r2SCAN+rVV10 run on MgHgSn2As4 (I-4) finished: net spin moment = 0.00 μ_B/atom
r²SCAN run on Al4F24GaK8Na3 (No. 221) finished: E_f = -3.37 eV per atom
r²SCAN run on SScSe (No. 14), neutral Sc vacancy, Sc-rich finished: formation energy E_f = 6.01 eV
HSE run on Lu2WO6 (lutetium tungsten oxide) (No. 150) finished: calculated minimum direct energy gap = 4.75 eV
r2SCAN+rVV10 run on Sr3HfO5 (strontium hafnium oxide) (No. 127) finished: E_f = -3.37 eV per atom
r2SCAN+rVV10 run on NbO (niobium oxide) (No. 221) finished: average volume per atom = 12.4 Å³ per atom [expt.: volume = 12.44 Å³/atom (diffraction)]
r²SCAN run on Fe2O3 (iron oxide) (No. 58), (210)-oriented surface (remark: may be polar) finished: surface energy = 1.06 J/m² [expt.: Fe2O3 (R-3c): mean surface energy = 1.357 J/m²]
HSE run on TlGe2PH4Cl6 (P21) finished: calculated band-gap energy = 4.03 eV
HSE run on Mg5Zn2O7 (Cmc21) finished: E_f = -2.38 eV per atom
r²SCAN run on intermetallic La3Cu5 (No. 63) finished: average volume per atom = 21.8 Å³ per atom
r²SCAN run on HfV3C (hafnium vanadium carbide) (No. 62) finished: mass per unit volume = 8.89 g cm⁻³, energy above the convex hull of competing phases = 100 meV/atom, atomization energy per atom = 5.94 eV per atom, D(EF) = 0.76 per eV per atom
r²SCAN run on CuInP4Si2 (No. 82) finished: shear modulus = 55 GPa, E = 139 GPa
RPBE run on intermetallic Y4Rh3 (211) surface (No. 220) finished: energy of nitrogen adsorption with the revised Perdew–Burke–Ernzerhof (RPBE) functional = -1.27 eV
r²SCAN run on GeO8Sn2Th (No. 121) finished: mass per unit volume = 7.56 g cm⁻³, atomization energy per atom = 5.56 eV per atom
HSE run on CuAu-I ordered As2GaIn (No. 115) finished: calculated minimum direct energy gap = 0.71 eV [expt.: Ga0.5In0.5As (alloy, F-43m): band gap = 0.72 eV (polycrystal, 300 K, direct, n = 5e16 to 2.5e18 cm-3, photoconductivity)]
r²SCAN run on Rb2SrTi2O6 (I4/mmm) finished: calculated minimum direct energy gap = 2.43 eV
DFT-LDA run on Sc4NbGe3 (scandium niobium germanide) (No. 140) finished: net spin moment = 0.00 μ_B/atom
r2SCAN+rVV10 run on CsIr2B2 (I4/mmm), (001) surface (remark: perhaps lowered by a distortion) finished: surface energy = 0.34 J/m²
r²SCAN run on In2N7P3 (201) surface (No. 113) finished: surface energy = 1.51 J/m²
HSE run on Mg2O6TeZn (No. 33) finished: calculated minimum direct energy gap = 4.36 eV
r²SCAN run on Ga2Ge6Sc3TeZr6 (No. 59) finished: mass per unit volume = 6.48 g cm⁻³, energy above the convex hull of competing phases = 30 meV/atom, atomization energy per atom = 5.21 eV per atom, D(EF) = 0.40 per eV per atom
r²SCAN run on Cs3LuAs2 (cesium lutetium arsenide) (No. 72) finished: average volume per atom = 42.5 Å³ per atom
HSE06+D3 run on AuInS2 (gold indium sulfide) (No. 84) finished: calculated minimum direct energy gap = 4.03 eV, calculated band gap including spin-orbit coupling = 3.60 eV, mass per unit volume = 5.85 g cm⁻³, energy above the convex hull of competing phases = 126 meV/atom
r²SCAN run on intermetallic Mg3BeGa5 (No. 189) finished: calculated band-gap energy = 0.00 eV
HSE run on BiIr2O6 (P-31m) finished: calculated minimum direct energy gap = 0.81 eV
r²SCAN run on C2N3TiZr4 (No. 12) finished: shear modulus = 177 GPa, E = 429 GPa
r²SCAN run on Th5Be4Ga2Si5 (thorium beryllium gallium silicide) (No. 156) finished: E_f = -0.61 eV per atom
HSE run on GeSi7 (P-43m) finished: calculated minimum direct energy gap = 0.96 eV, calculated band gap including spin-orbit coupling = 0.93 eV, mass per unit volume = 2.73 g cm⁻³, energy above the convex hull of competing phases = 6 meV/atom
r²SCAN run on Ni5B2 (C2/c) finished: B0 = 249 GPa
r²SCAN run on Sn5O6 (tin oxide) (No. 14) finished: average volume per atom = 18.0 Å³ per atom
r²SCAN run on Sr2CoRuO6 (strontium cobalt ruthenium oxide) (No. 12) finished: average volume per atom = 12.2 Å³ per atom
r2SCANh run on O48Pb16PdTi12Zr3 (No. 107) finished: E_f = -2.46 eV per atom